First-principles data

[DFT-HSE06] K2TeCl4 (P4/mmm): calculated VBM–CBM gap = 2.11 eV
[DFT-HSE06] F4 Fe1 I1 Tl2 (P2_1/c): calculated VBM–CBM gap = 1.52 eV
[DFT-r2SCAN] Ag1 In1 Mg2 (Fm-3m): calculated VBM–CBM gap = 0.00 eV
[DFT-HSE06] Cl7 Ge2 I1 (Cm): calculated VBM–CBM gap = 3.88 eV
[r2SCAN+rVV10] Pr4 Pt5 Sr1 (Cmcm) (remark: 4f levels left out): calculated VBM–CBM gap = 0.00 eV
[DFT-HSE06] Sc3Ga5O12 (Ia-3d): calculated VBM–CBM gap = 5.45 eV
[DFT-r2SCAN] H1 Mg1 Pd1 (P4/mmm): calculated VBM–CBM gap = 0.00 eV
[DFT-HSE06] metaboric acid (Cmc2_1): calculated VBM–CBM gap = 8.59 eV
[GW (G0W0@r2SCAN)] BYNO (Fm-3m): calculated VBM–CBM gap = 4.90 eV [experimental value: band gap = 3.8 eV (powder, diffuse reflectance)]
[DFT-HSE06] LiCa2AuP2 (Pnma): calculated VBM–CBM gap = 1.08 eV
[r2SCAN+rVV10] K2Pd(OH)6 (R-3): calculated VBM–CBM gap = 2.27 eV
[DD-RSH-CAM with spin-orbit coupling] rubidium dibromoiodide (Pnma): calculated VBM–CBM gap = 3.99 eV